GGA-PBEsol gives Ta4Nb3C7 in R3m (-2% biaxial strain in the (0001) plane) a lattice constant a of 3.081 Å, a lattice constant c of 54.69 Å, a density of 12.04 g/cm³, a mean distance to the nearest neighbour of 2.200 Å, a shortest distance from Ta to its first shell of neighbours of 2.194 Å and a longest distance from Ta to its first shell of neighbours of 2.206 Å. DFT-LDA predicts that TaMoPt2 in Pmm2 (on the lattice of WMoPt2) has a density of states within about 0.2 eV of the Fermi level of 0.432 states/eV per atom and a mean Fermi velocity of 5.514 10⁵ m/s. r2SCAN meta-GGA gives V2C in P-3m1 a volume of 10.8 Å³/atom. Measurements on V2C (Pbcn) find a volume of 10.99 Å³/atom (diffraction). GGA-PBE predicts that L12 La3In has a density of states within about 0.2 eV of the Fermi level of 1.407 states/eV per atom, a mean Fermi velocity of 2.812 10⁵ m/s, a shear modulus (Hill average) of 18.14 GPa, a Young's modulus (Hill average) of 46.86 GPa, an elastic constant C11 of 55.93 GPa and an elastic constant C12 of 28.33 GPa. GGA-PBEsol predicts that Sc3In2N5 in R-3m (at 4 GPa) has a volume of 11.5 Å³/atom. r2SCAN meta-GGA predicts that ZrSnSe4 in Cmmm (at 6 GPa) has a volume of 25.0 Å³/atom. DFT-LDA predicts that In2GaAlSb4 in Pmm2 (+1% uniaxial strain along [010]) has an energy relative to the unstrained cell of 0.636 meV/atom and a uniaxial stress, positive in tension of 0.675 GPa. DFT-LDA predicts that SrCaTi2O6 in I-42m has a lattice constant a of 5.356 Å, a lattice constant c of 7.757 Å, a density of 4.766 g/cm³ and a mean distance to the nearest neighbour of 2.040 Å. GGA-PBEsol predicts that Nb2AsP in Imm2 (+0.5% biaxial strain in the (001) plane) (remark: doubtful) has a density of states within about 0.2 eV of the Fermi level of 0.183 states/eV per atom. DFT-LDA predicts that ZnCdAl in P4mm has a theoretical band gap of 0.00 eV. optB88-vdW predicts that ScNbSn4 in I422 (-0.75% biaxial strain in the (110) plane) has a density of states within about 0.2 eV of the Fermi level of 0.726 states/eV per atom. GGA-PBEsol gives NbSi7C8 in P3m1 (+3% biaxial strain in the (0001) plane) a theoretical band gap of 0.00 eV. PBE+D4 gives Al2NP in Pmc21 a hole mass (harmonic mean over directions) of 0.446 m_e, a shear modulus (Hill average) of 67.69 GPa, a Young's modulus (Hill average) of 172.4 GPa, a Poisson's ratio (Hill average) of 0.274 and a Vickers hardness (empirical estimate) of 10.22 GPa. MACE-MPA-0 (machine-learned potential) gives La2BiAlO6 in P-6m2 (remark: without LO-TO splitting) a top optical phonon of 859 cm-1. GGA-PBEsol predicts that KAsCO in R3m has a hole mass (harmonic mean over directions) of 1.348 m_e. GGA-PBEsol gives Sc2O2Se in I4/mmm a mean electron mass of 2.84 m_e. GGA-PBE predicts that W2NiAl5 in P4/mmm has a net moment of 0.03 μB/atom. PBE+U gives Na2NiSbF7 in Imma an energy of formation of -2.70 eV/atom. LDA+U gives Pb2TiSnO6 in P4mm (+2% biaxial strain in the (001) plane) a theoretical band gap of 1.96 eV. GGA-PBE predicts that LuFeIn3 in P4/mmm has an energy of formation of -0.11 eV/atom. GGA-PBE gives ZrN in P6_3/mmc (-3% uniaxial strain along [1-100], other dimensions held) (remark: without LO-TO splitting) a top optical phonon of 635 cm-1. PET-OMat-S (machine-learned potential) predicts that Zr3Si3N8 in R-3m (remark: without LO-TO splitting) has a top optical phonon of 857 cm-1. PET-OMat-S (machine-learned potential) predicts that RuCo3Si8 in C2/m has a bulk modulus of 157 GPa. GGA-PBE predicts that LaCuNCl in R3m (at 1.5 GPa) (remark: without LO-TO splitting) has a top optical phonon of 648 cm-1. PBEsol+D3(BJ) gives Al2Se2ClBr in Pmm2 (-2.4% biaxial strain in the (001) plane) a volume of 20.6 Å³/atom. HSE06@PBE predicts that BaSrZr2O6 in Amm2 has a theoretical band gap of 5.11 eV. GGA-PBE gives RuCoAl2 in Fm-3m a lattice constant a of 5.869 Å, a density of 7.030 g/cm³ and a mean distance to the nearest neighbour of 2.541 Å. MACE-MPA-0 (machine-learned potential) gives R8 Si in R-3 (remark: doubtful: this method may have relaxed the cell to another structure than the given one) a shear modulus (Hill average) of 49.92 GPa, a Young's modulus (Hill average) of 119.9 GPa, an energy relative to the diamond structure of 139.6 meV/atom, a Poisson's ratio (Hill average) of 0.201, a Vickers hardness (empirical estimate) of 7.538 GPa and a longitudinal speed of sound in a polycrystal of 7.256 km/s. When Si (Fd-3m) is measured, the Young's modulus is 162 GPa, the microindentation hardness is 1150 kgf/mm² and the longitudinal speed of sound is 9.2 km/s. When Si (diamond cubic, Fd-3m) is measured, the Poisson's ratio is 0.28 (300 K, (100) orientation). When Si (phase not stated) is measured, the shear modulus is 66.5 GPa (isotropic average). DFT-LDA gives Pb2ZrTiO6 in Pmm2 (remark: doubtful) a mean electron mass of 1.12 m_e. PET-OMAD-S+D3(BJ) (machine-learned potential) gives rhombohedral MoS2 a volume of 16.2 Å³/atom. In the lab, it shows a volume of 17.68 Å³/atom (diffraction). GGA-PBE predicts that TaNbO5 in Cm has a theoretical band gap of 2.14 eV. GGA-PBE gives GaYN2 in P3m1 an energy of formation of -0.87 eV/atom.